According to PBEsol, Ba2SiGeO6 in P21 has a mean distance from Si to its 4 nearest neighbours of 1.648 Å and a mean distance from Ge to its 4 nearest neighbours of 1.769 Å. At the RPA@r2SCAN level, tetragonal VGaRu2 in P4/mmm shows a formation energy of -0.43 eV per atom. According to PBEsol, Ti3Ga2 in R-3m has a formation energy of -0.41 eV per atom. At the M05-2X level, monoclinic Sc3BiSeTe5 in Cm (-2% biaxial strain in the (100) plane) shows a calculated band gap of 3.41 eV. At the PET-OMAD-S (machine-learned potential) level, orthorhombic HfTaW4 in Cmmm shows a formation energy of -0.04 eV per atom. At the HSE06 level, tetragonal MgZn3S4 in P-4m2 (on the lattice of CdZn3S4) shows a calculated smallest direct gap of 3.445 eV. Experiment gives Zn0.75Mg0.25S (alloy, P63mc) a band gap of 3.95 eV (film, 300 K, optical transmission). At the PET-MAD-S 1.6 (machine-learned potential) level, V5Zn in Cmmm shows a volume of 13.3 Å³ per atom. At the PBEsol level, Sn4S3Se in P4/mmm shows a volume of 24.3 Å³ per atom.